First-principles data

Task: estimate the PBE result for orthorhombic lanthanum manganese silicide (LaMn₃Si₂) in Imma.
Answer: volume 15.7 Å³/atom

Task: estimate the HSEsol result for tetragonal CuBS₂ in I4̄2d.
Answer: calculated band gap 2.64 eV
Experiment gives it an optical gap of 3.61 eV (at an unstated temperature, by diffuse reflectance, on a powder).

Task: estimate the a learned potential, on a structure that the potential relaxed and DFT didn't result for hexagonal niobium iridium carbide (Nb₂IrC) in P6₃/mmc.
Answer: volume by a learned potential, on a structure that it relaxed and DFT didn't 13.75 Å³ per atom, formation energy by a learned potential, on a structure that it relaxed and DFT didn't -0.533 eV per atom and energy above rivals by a learned potential, on a structure that it relaxed and DFT didn't 138 meV per atom

Task: estimate the r2SCAN+rVV10 result for orthorhombic CsPbBr₃.
Answer: volume 39.1 Å³/atom
When it is measured, the volume is 39.83 Å³/atom (diffraction).

Task: estimate the r2SCAN+rVV10 result for trigonal Ga₂SnTeSe₂ in P3m1.
Answer: magnetic moment 0.00 μB/atom

Q: What does DD-r2SCANH with spin-orbit coupling give for monoclinic ordered In₀.₅Al₀.₅P in Cm?
A: The calculated band gap is 2.63 eV.
As measured, In0.5Al0.5P (zincblende random alloy, F-43m) has a smallest direct gap of 2.6 eV (film, low-temperature optical absorption).

Task: estimate the r2SCAN result for hexagonal hafnium manganese germanide (HfMnGe) in P6̄2m.
Answer: volume 16.6 Å³/atom

Q: What does r2SCAN give for hexagonal Al₃BC in P6₃/mmc?
A: The calculated band gap is 0.00 eV.

Task: estimate the r2SCAN result for beta-NaAlO₂.
Answer: volume 12.3 Å³/atom

Q: What does r2SCAN+rVV10 give for rhombohedral calcium mercury fluoride (Ca₂HgF₆) in R3̄m?
A: The density is 5.12 g/cm³, the energy above competing phases is 89 meV/atom and the cohesive energy is 4.49 eV/atom.

Q: What does r2SCAN+U give for monoclinic Al₂VO₄(PO₄) in C2?
A: The formation energy is -2.84 eV/atom.

Q: What does r2SCAN give for tetragonal calcium copper iron nitride (Ca₂CuFeN₂) in P4₂/mcm?
A: The formation energy is -0.67 eV/atom.